TiAu5 (Cmmm) (at 10 GPa) was studied in DFT-PBEsol, where its average volume per atom equals 16.0 A^3/atom. zinc blende AlAs (P = 6 GPa) was studied in SCAN, where its average volume per atom equals 21.3 A^3/atom. Measurements on AlAs (F-43m) at ambient pressure find a volume of 22.67 Å³/atom (diffraction). RbAlSi (P63/mmc) was studied in r2SCAN+D3(BJ), where its average volume per atom equals 29.9 A^3/atom. Within DFT-HSE06, AlHfZn (I4mm, tetragonal) is found to have an average volume per atom of 17.4 A^3/atom. Within PET-OMat-S (machine-learned potential), NaCaSeCl (R3m) is found to have an average volume per atom of 26.2 A^3/atom. Mg₂SnO₄ (Pbam, orthorhombic) was studied in PET-OMat-S (machine-learned potential), where its average volume per atom equals 11.5 A^3/atom. CsCuC₂ (P4/mmm, tetragonal) was studied in DFT-HSE06, where its average volume per atom equals 29.1 A^3/atom. Cu2GeSeTe2 (Cmc21) was studied in DFT-PBEsol, where its average volume per atom equals 24.5 A^3/atom. Within PET-OMAD-S (machine-learned potential), Zn₄GeSe₅ (I4, tetragonal) is found to have an average volume per atom of 20.0 A^3/atom. Within HSE06+D3(BJ), AsBi₂P₃ (Cm, monoclinic) is found to have an average volume per atom of 23.7 A^3/atom. LiCd₂GaSe₄ (I4̄, tetragonal) was studied in DFT-PBEsol, where its average volume per atom equals 25.3 A^3/atom. Al₃BN₄ (P4̄3m, cubic) (+0.5% biaxial strain parallel to (110)) was studied in DFT-r2SCAN, where its average volume per atom equals 9.3 A^3/atom. Within rVV10, SiSe₂ (P6₃mc, hexagonal) is found to have an average volume per atom of 22.3 A^3/atom. Experiment gives SiSe2 (Ibam) a volume of 28.25 Å³/atom (diffraction). Within r2SCAN+SOC, MgV4InN2 (P-6m2) is found to have an average volume per atom of 12.9 A^3/atom. Within HSE12, Cd₃HgTe₄ (R3m, rhombohedral) (P = 2 GPa) is found to have an average volume per atom of 33.6 A^3/atom. Hg₂Zn₃S₂Te₃ (Imm2, orthorhombic) (+1% uniaxial deformation along [100]) was studied in PET-MAD-S 1.6 (machine-learned potential), where its average volume per atom equals 27.4 A^3/atom.